Calculated properties

We ran r2SCAN on 3C-AlN (at 3 GPa) and found that its mean atomic volume is 10 Å³ per atom. Experiment gives AlN (P63mc) at ambient pressure a volume of 10.43 Å³/atom (diffraction).
We ran PBEsol on TiMoCN (P3m1, trigonal) and found that its mean atomic volume is 10 Å³ per atom.
We ran PBEsol on In2Ga2AlN5 (R3m, rhombohedral) and found that its mean atomic volume is 13 Å³ per atom.
When TaNbCN (P4/mmm, tetragonal) (+2.4% biaxial strain in the (100) plane) is calculated with PET-MAD-S 1.6 (machine-learned potential), the mean atomic volume is 11 Å³ per atom.
We ran PBEsol on InTe3 (R3m, rhombohedral) and found that its mean atomic volume is 30 Å³ per atom.
We ran PBEsol on LiAgSe (P4/nmm, tetragonal) and found that its mean atomic volume is 17 Å³ per atom.
When GeSi2O6 (C222, orthorhombic) (at 3 GPa) is calculated with r2SCAN, the mean atomic volume is 14 Å³ per atom.
We ran LDA on FePt2Ni (P4/mmm) (remark: not the ground state) and found that its mean atomic volume is 13 Å³ per atom.
When Ta2NbC3 (C2/m) is calculated with PET-OMat-S (machine-learned potential), the mean atomic volume is 11 Å³ per atom.
When ZrTi3Si8 (Cm, monoclinic) is calculated with PBEsol, the mean atomic volume is 15 Å³ per atom.
When SnGe3 (P-4m2) (+2% uniaxial strain along [110]) is calculated with PET-OMat-S (machine-learned potential), the mean atomic volume is 27 Å³ per atom.
When Hf2Si3N5 (I4/mmm, tetragonal) is calculated with PBEsol, the mean atomic volume is 10 Å³ per atom.
We ran PBE+D3(BJ) on ZrCl3 (P63/mcm, hexagonal) (+2% biaxial strain in the (11-20) plane) and found that its mean atomic volume is 27 Å³ per atom. In experiments on unstrained ZrCl3 (C2/m), the volume is 40.84 Å³/atom (diffraction).
When SnGeTi2O8 (Pmmm, orthorhombic) (-0.8% uniaxial strain along [001]) is calculated with PBEsol, the mean atomic volume is 11 Å³ per atom.
We ran BKS (force field) on alpha-quartz SiO2 (P3121) and found that its mean atomic volume is 13 Å³ per atom. When it is measured, the volume is 12.62 Å³/atom (diffraction).
When Sn8S2Se3Te3 (Pmm2, orthorhombic) is calculated with PBE, the mean atomic volume is 30 Å³ per atom.
We ran PBEsol on Cd6S3Se2Te (P2/m, monoclinic) and found that its mean atomic volume is 22 Å³ per atom.
When GeSi5N8 (R-3m, rhombohedral) (+0.75% biaxial strain in the (0001) plane) is calculated with GFN1-xTB (tight binding), the mean atomic volume is 9 Å³ per atom.
We ran PBEsol on HfNb2N3 (P-3m1, trigonal) and found that its mean atomic volume is 11 Å³ per atom.
We ran PBE on PbSi2Ge3 (C222, orthorhombic) (+1.5% biaxial strain in the (010) plane) and found that its mean atomic volume is 26 Å³ per atom.
We ran PBEsol on SrCaSb4O12 (P-31m, trigonal) and found that its mean atomic volume is 14 Å³ per atom.
We ran BLYP on Zr3Te2S (R32, rhombohedral) (-0.8% biaxial strain in the (0001) plane) and found that its mean atomic volume is 23 Å³ per atom.
When Be3In (P-6m2, hexagonal) is calculated with PET-OMAD-S (machine-learned potential), the mean atomic volume is 13 Å³ per atom.
We ran LDA on L12 Ni3Mn and found that its mean atomic volume is 10 Å³ per atom. Experiment gives it a volume of 11.60 Å³/atom (diffraction).